| compound | space group | case | functional | remark | result | expt. |
|---|---|---|---|---|---|---|
| monoclinic HfZrTiSe₆ | Cm | uniaxial strain ε = -1% along [100] | HSE06+D3 | - | lattice constant a 18.93 Å; lattice constant b 3.700 Å; lattice constant c 6.258 Å; density 5.995 g/cm³; mean distance to the nearest neighbour 2.597 Å; shortest distance from Zr to its first shell of neighbours 2.646 Å | - |
| tetragonal ZrSiSe | P4/nmm | - | DFT-PBEsol | without LO-TO splitting | highest zone-center phonon 343 cm-1 | - |
| orthorhombic Rh₃Pd | Imm2 | cell parameters taken from Co₃Pd | DFT-PBEsol | - | mean distance to the nearest neighbour 2.514 Å; mean distance from the Rh site to its 12 nearest neighbours 2.538 Å | - |
| monoclinic SrBi₂O₄ | C2/m | external pressure of 2 GPa | r²SCAN+D3(BJ) | - | lattice constant a 18.86 Å; lattice constant b 4.311 Å; lattice constant c 5.820 Å; density 8.000 g/cm³; mean distance to the nearest neighbour 2.131 Å; shortest distance from O to its first shell of neighbours 2.012 Å | SrBi2O4 (C2/m): a = 19.301, b = 4.356, c = 6.105 Å (X-ray powder diffraction, on the paper's own axes); SrBi2O4 (C2/m) at ambient pressure: density 7.392 g/cm³ (from XRD lattice parameters) |
| MoIr3 | P63/mmc | - | r²SCAN+rVV10 | doubtful | density of states within about 0.2 eV of the Fermi level 0.643 states/eV per atom | - |
| cubic perovskite KTaO₃ | - | - | GLLB-SC | - | electron effective mass 0.52 m_e | electron mass 0.5 m_e (density-of-states, degenerate n-type, Schottky barrier tunnelling) |
| orthorhombic Au₄AgGa | Cmmm | - | MACE-MPA-0 (machine-learned potential) | - | volume 18.0 Å³/atom | - |
| tetragonal Ag₅CuO₂Te | P4/mmm | - | MACE-MPA-0 (machine-learned potential) | - | formation energy -0.13 eV/atom | - |
| cubic Ca₃IrO₆ | Fm3̄m | - | DFT-r2SCAN | doubtful: a missing or small moment may come from starting with too little spin, or none | largest spin moment on one atom 0.001 μB | - |
| rhombohedral AgNi₂IO₆ | R3 | - | PBEsol+DMFT | not the ground state | calculated band gap 1.12 eV | - |
| Ag3Zn6Ga2BO12 | I222 | +2.25% biaxial strain in the (010) plane | DFT-r2SCAN | - | lattice constant a 4.930 Å; lattice constant b 7.914 Å; lattice constant c 14.67 Å; density 6.138 g/cm³; mean distance to the nearest neighbour 1.872 Å; shortest distance from Zn to its first shell of neighbours 1.989 Å | - |
| BaCu3O4 | Cmmm | +0.75% uniaxial strain along [001] | DFT-PBEsol | - | volume 14.8 Å³/atom | unstrained BaCu3O4 (Cmmm): volume 14.97 Å³/atom (diffraction) |
| trigonal SrTlO₆I | P312 | uniaxial strain ε = -1% along [11̄00] | DFT-HSE06 | - | volume 15.2 Å³/atom | - |
| tetragonal ordered Ni₃Si₀.₅Ge₀.₅ | P4/mmm | P4/mmm configuration, 33% heteroatomic pairs | DFT-r2SCAN | - | density 8.765 g/cm³; mean distance to the nearest neighbour 2.451 Å | - |
| monoclinic Nb₃VSe₁₀ | Pm | +2% biaxial strain parallel to (001) | r²SCAN+D3(BJ) | doubtful | longest distance from Nb to its first shell of neighbours 2.878 Å | - |
| La2Si2O7 | P21 | - | AM05 | - | calculated band gap 3.50 eV | - |
| hexagonal TiPdSi | P6̄2m | - | DFT-r2SCAN | - | volume 14.8 Å³/atom | - |
| V2MoS4Se2 | P3m1 | - | OFR2 | doubtful: it includes the strain energy of another functional's geometry | formation energy -0.92 eV/atom | - |
| tetragonal Cs₂RhBr₅ | P4/mmm | cell parameters taken from Cs₂RhCl₅ | DFT-r2SCAN | doubtful | density of states within about 0.2 eV of the Fermi level 0.726 states/eV per atom | - |
| MgCdPbHgSe4 | I-4 | at 4.5 GPa | DFT-HSE06 | - | lattice constant a 6.113 Å; lattice constant c 12.17 Å; density 6.282 g/cm³; mean distance to the nearest neighbour 2.581 Å; shortest distance from Se to its first shell of neighbours 2.512 Å; longest distance from Se to its first shell of neighbours 2.864 Å | - |
| B2 MgLa | Pm3̄m | - | MS-B86bl | - | calculated band gap 0.00 eV | band gap 0 eV (a metal, no gap) |
| orthorhombic Ca₂SnO₄ | Pbam | - | HSEsol | - | calculated smallest direct gap 4.455 eV | band gap 5.05 eV |
| cubic CaGeTe₂ | Fd3̄m | - | DFT (LDA) | - | calculated band gap 1.65 eV | - |
| tetragonal Ba₄ZnO₅ | I4 | - | DFT-HSE06 | - | calculated band gap 3.78 eV | - |